| crystal | space group | system | theory | computed smallest direct gap [eV] | measured |
|---|---|---|---|---|---|
| InAlPAs | Pmm2 | +3% biaxial strain in the (001) plane | M06-SX | 1.866 | - |
| YAlCO | R-3m | - | optB86b-vdW | 1.135 | - |
| ScGeSbTe4 | R3m | +3% biaxial strain in the (0001) plane, other dimensions held | r²SCAN+rVV10 | 0.395 | - |
| K2MgH3F | Immm | at 3 GPa | DFT (r2SCAN) | 4.644 | - |
| aluminium nitride | - | -1.2% biaxial strain in the (10-10) plane | hybrid DFT (HSE06) | 5.726 | unstrained AlN (2H, P63mc): band gap = 6.2 eV (300 K) |
| In4Se3S | R3m | +1% biaxial strain in the (0001) plane | DD-r²SCANH | 1.365 | - |
| CsRb2KH4 | P4/mmm | -3% biaxial strain in the (001) plane | DD-RSH-CAM | 4.853 | - |
| In2AlP2As | I-4m2 | at 1 GPa | hybrid DFT (HSE06) | 1.815 | - |
| Cu2CdSiS2Se2 | Fmm2 | at 0.5 GPa | evGW0@r²SCAN | 1.436 | - |
| gallium(III) phosphate | I-4 | - | DSH | 10.03 | GaPO4 (P3121): band gap = 7.1 eV |
| Tl2HSBr | P21/m | -2% uniaxial strain along [100] | hybrid DFT (HSE06) | 2.487 | - |
| AlAsO4 | P3121 | - | DD-RSH-CAM | 9.487 | - |
| GeHfO3 | R3m | - | hybrid DFT (HSE06) | 4.775 | - |
| Cs2AgBr | P4/mmm | on the lattice of Cs2AgI | GW (G₀W₀@r²SCAN) | 3.104 | - |
| Na2MgHgF6 | R3 | +1% uniaxial strain along [1-100], other dimensions held | hybrid DFT (HSE06) | 5.060 | - |
| hawleyite (cadmium monosulfide) | - | +4.5% shear strain between [110] and [001] | r²SCAN0 | 2.933 | unstrained CdS (sphalerite, F-43m): band gap = 2.42 eV (298 K) |